Computed values

rhombohedral Al4C3 (space group R-3m), -2.4% biaxial strain in the (0001) plane by PBEsol => volume 11.0 Å³/atom; vs lab value: unstrained Al4C3 (R-3m): volume = 11.42 Å³/atom (diffraction)
Ba2CdWO6 (space group Fm-3m, cubic), with the lattice vectors of Ba2MgWO6 by PBE => calculated smallest direct gap 3.520 eV
ordered Sr0.5Ca0.5Pd2P2 (space group Cmmm, orthorhombic) by PBEsol => formation energy -0.90 eV/atom
zinc-blende BP (space group F-43m) by PBEsol => hole mass (harmonic mean over directions) 0.277 m_e
CaMg2Bi2 (space group P-3m1, trigonal), 2 GPa by LDA => hole mass (harmonic mean over directions) 0.132 m_e; vs lab value: CaMg2Bi2 (P-3m1) at ambient pressure: hole mass = 0.46 m_e (single crystal, density-of-states mass from room-temperature Seebeck and Hall data)
IrRhAl2 (space group P3m1, trigonal) by PBEsol => lowest optical phonon at the zone centre (negative if imaginary) 65.18 cm⁻¹, resistivity from phonons at 300 K (in the basal plane) 11.64 μΩ cm, resistivity from phonons at 300 K (along c) 39.24 μΩ cm, electron-phonon coupling constant λ 0.435, electrons' mean free path at 300 K 6.294 nm
wolfram (space group Im-3m, cubic), ε_biax = -3% in the (001) plane by PBE => volume 15.5 Å³/atom; vs lab value: unstrained W (Im-3m): volume = 15.85 Å³/atom (298 K, diffraction)
elemental gallium-I, uniaxial ε_[100] = +1%, ε_⊥ = 0 by PET-OMAD-S (machine-learned potential) => energy relative to the unstrained cell 0.488 meV/atom, uniaxial stress, positive in tension 0.791 GPa
Ta (space group Im-3m), at 3 GPa by optB88-vdW => volume 17.9 Å³/atom; vs lab value: Ta (Im-3m) at ambient pressure: volume = 18.06 Å³/atom (diffraction)
GeSi3 (space group P3m1) by r2SCAN => lattice constant a 3.865 Å, lattice constant c 6.392 Å, density 3.150 g/cm³, mean distance to the nearest neighbour 2.369 Å, shortest distance from Ge to its first shell of neighbours 2.382 Å, longest distance from Ge to its first shell of neighbours 2.414 Å
tetragonal diplatinum silicide, +1.12% [100]/[001] shear strain by r2SCAN => density of states within about 0.2 eV of the Fermi level 0.236 states/eV per atom, mean Fermi velocity 11.16 10⁵ m/s, Drude plasma energy (mean over directions) 7.411 eV, resistivity times mean free path, ρλ (mean over directions) 10.82 10⁻¹⁶ Ω m², energy relative to the unstrained cell 0.415 meV/atom, shear stress 0.747 GPa
hcp zinc metal by MACE-MPA-0 (machine-learned potential) => shear modulus (Hill average) 22.25 GPa, Young's modulus (Hill average) 58.82 GPa, elastic constant C11 130.0 GPa, elastic constant C12 55.46 GPa, elastic constant C13 44.14 GPa, elastic constant C33 44.21 GPa; vs lab value: shear modulus = 36 GPa (hcp, commercial purity), Young's modulus = 99 GPa (single crystal, Hill average of measured single-crystal constants), C11 = 161 GPa (hcp), C12 = 34.2 GPa (hcp, single crystal, 298 K), C13 = 50.8 GPa (hexagonal, single crystal), C33 = 61 GPa (hcp, single crystal, 298 K)
α-magnesium dihydride (space group P4_2/mnm, tetragonal) by PBEsol => elastic constant C33 132.1 GPa, elastic constant C44 36.48 GPa, Poisson's ratio (Hill average) 0.239, longitudinal speed of sound in a polycrystal 8.091 km/s, transverse speed of sound in a polycrystal 4.737 km/s, elastic Debye temperature 725.3 K
KTaO3 (space group Pm-3m) by HSE06@PBE => calculated smallest direct gap 4.564 eV; vs lab value: smallest direct gap = 4.35 eV (single crystal, spectroscopic ellipsometry)
RuCuAl4 (space group I422, tetragonal) by PET-OMAD-S (machine-learned potential) (remark: doubtful: the cell is unstable against strain in DFT) => bulk modulus 98 GPa
AlBAs2 (space group P-4m2, tetragonal) by PBEsol => elastic constant C33 188.4 GPa, elastic constant C44 72.85 GPa, Poisson's ratio (Hill average) 0.235, Vickers hardness (empirical estimate) 9.348 GPa, longitudinal speed of sound in a polycrystal 6.429 km/s, transverse speed of sound in a polycrystal 3.786 km/s
blue gold (AuIn2), ε_biax = +1.6% in the (001) plane by PBEsol => phonon-limited resistivity at 300 K 8.1 μΩ cm; vs lab value: unstrained AuIn2 (Fm-3m): resistivity = 6.3 μΩ cm (273 K)
vacancy-ordered double perovskite Cs2SnCl6 (space group Fm-3m) by PBEsol => lowest optical phonon at the zone centre (negative if imaginary) 46.30 cm⁻¹
HfZr2N3 (space group I4/mmm, tetragonal) by r2SCAN => lowest optical phonon at the zone centre (negative if imaginary) 143.0 cm⁻¹
antifluorite disodium telluride by PBEsol => volume 31.8 Å³/atom; vs lab value: volume = 32.42 Å³/atom (diffraction)
ScInAlN3 (space group P3m1, trigonal) by PBEsol => formation energy -1.02 eV/atom
In3NP2 (space group P3m1) by PBEsol => density 5.312 g/cm³, mean distance to the nearest neighbour 2.353 Å, lattice constant a 3.942 Å, lattice constant c 9.767 Å, mean distance from the In site to its first shell of neighbours 2.410 Å
cuprite (red copper oxide), under uniaxial strain of +1.5% in the [001] direction by PET-OMat-S (machine-learned potential) (remark: without LO-TO splitting) => highest zone-center phonon frequency 625 cm-1; vs lab value: unstrained Cu2O (cuprite, Pn-3m): highest zone-centre phonon = 605 cm⁻¹ (single crystal, infrared reflectance with Kramers-Kronig transformation)
Ca2N (space group R-3m), -1.5% biaxial strain in the (0001) plane by PBEsol => resistivity times mean free path, ρλ (in the basal plane) 21.66 10⁻¹⁶ Ω m², resistivity times mean free path, ρλ (along c) 237.8 10⁻¹⁶ Ω m², energy relative to the unstrained cell 4.434 meV/atom, mean in-plane stress, positive in tension -2.107 GPa